DFT results

NiAg2Al5 in Pmm2, -1.2% biaxial strain in the (001) plane by MACE-MPA-0 (machine-learned potential) => average volume per atom 15.4 Å3/atom
ordered Ga0.75Al0.25As in No. 156, +3.6% [0001] uniaxial strain by GGA-PBEsol => E_strain 12.26 meV atom⁻¹, axial stress under uniaxial loading (tensile positive) 4.713 GPa
TaNbC2 in R-3m by PET-OMAD-S (machine-learned potential) => average volume per atom 11.0 Å3/atom
NbW2S3Se3, 2D sheet by GGA-PBEsol => work function Φ 5.51 eV
Ag2CuIn in No. 156, -0.75% (0001) biaxial strain by rev-vdW-DF2 => computed VBM–CBM gap 0.00 eV
CoNi2Al in R-3m, on the lattice of CoCu2Al by r2SCAN+rVV10 => computed VBM–CBM gap 0.00 eV
ordered Co2In0.5Ga0.5 in No. 187 by LDA => calculated density 9.761 g/cm3, average nearest-neighbor distance 2.357 angstrom, length of lattice vector a 4.116 angstrom, cell length c 4.873 angstrom, mean first-shell distance at the Co site 2.598 angstrom
hcp Tc in P63/mmc by SCAN => average volume per atom 14.1 Å3/atom [lab value: volume 14.30 Å³/atom (diffraction)]
Fe4PbSi3 in R3 by GGA-PBE => total magnetic moment per atom 0.52 Bohr magnetons per atom
GeSi2O6 in No. 21, at a pressure of 3 GPa by SevenNet-0 (machine-learned potential) => average volume per atom 14.5 Å3/atom
TiIn in No. 123 by WC => bulk elastic modulus 107 GPa
CrZnSSe in No. 8 by LDA (remark: not the ground state) => electronic DOS in a window of about ±0.4 eV centered on the Fermi energy 0.544 states/eV per atom, highest spin magnetic moment among all atomic sites 3.727 μB